Simulation summary

Within hybrid DFT (HSE06), the (10-10) surface plane of ordered Si₀.₅Sn₀.₅ (space group P-3m1) (d_slab = 14.7 Å, hydrogen termination) is found to have a calculated direct band gap of 1.294 eV and an excess energy per unit surface area vs. the bulk and free H₂ molecules of 0.237 J m⁻².
Within DFT (PBEsol), a cadmium-for-calcium substitution in Cu₃Ca (space group R-3m) (1/8 substitution) is found to have an electronic density of states near the Fermi level (within about 0.4 eV) of 0.396 states/eV per atom.
Within DFT (PBEsol), a tantalum-for-platinum substitution (11-fold site) in Pt₂Si (space group P31m) (1/18 substitution) is found to have an electronic density of states near the Fermi level (within about 0.4 eV) of 0.289 states/eV per atom.
Ag₂CuAu (space group P4/mmm) was studied in OFR2, where its electronic density of states near the Fermi level (within about 0.4 eV) equals 0.280 states/eV per atom.
SrTeO₄ (space group Pbcn) was studied in MACE-MPA-0 (machine-learned potential), where its ΔE_f equals -2.0 eV per atom.
The (100) surface plane of SnLi₂O₃ (space group Cmc2₁) (5.0 Å thick layer) was studied in HSE06@PBE, where its conduction band minimum below the vacuum level equals 3.4 eV.
A neutral Ge-on-Sn antisite (site 3 of 3) in Sn3GeO8 (space group Cm) (36-atom cell, from the pure elements) was studied in DFT (r2SCAN), where its defect formation enthalpy ΔH_f equals 0.4 eV.
Pd₅Fe₃ (space group P4/mmm) was studied in EAM (force field), where its C44 equals 84.21 GPa, its VRH Poisson's ratio equals 0.361, its longitudinal wave velocity of the polycrystalline aggregate equals 4.906 km/s, its transverse wave speed c_T in a polycrystalline solid equals 2.285 km/s and its Debye temperature from elastic constants equals 320.4 K.
Within hybrid DFT (HSE06), Pb₂CoZnCu₄Se₈ (space group Amm2) is found to have a calculated bandgap energy of 0.0 eV.
Within DFT (r2SCAN), a (110) film of Rb₂TeO₂F₄ (~10 Å thick ({10-10} of the parent hexagonal lattice)) is found to have a VBM depth below vacuum of 6.0 eV.
Within TM, Ni7SiAl8 (space group I4/mmm) (close pair) (remark: doubtful: it includes the strain energy of another functional's geometry) is found to have an E_int of the pair (< 0 for attraction) of 0.123 eV.
Within DFT (r2SCAN), antiperovskite Ca₃GeN is found to have a cell parameter a of 4.792 Å. Measurements on it find a = 4.757 Å (powder X-ray diffraction).
The (001) surface plane of NbAl₂KO₆ (space group C2/c) (5.7 Å thick layer) was studied in TASK, where its conduction band minimum below the vacuum level equals 1.2 eV.
Within DFT (PBEsol), a neutral O vacancy (2-fold site) in a sheet of CuSO4 (24-atom cell, from the pure elements) (remark: doubtful) is found to have a defect formation enthalpy ΔH_f of 2.5 eV.
In₃Ni₇ (space group C2/m) was studied in DFT (PBEsol), where its volume per atom equals 13 Å³ per atom.
The (10-10) surface of In2GaAs2Sb (space group P-3m1) (10.2 Å film) was studied in hybrid DFT (HSE06) (remark: doubtful), where its electronic density of states near the Fermi level (within about 0.2 eV) equals 0.266 states/eV per atom.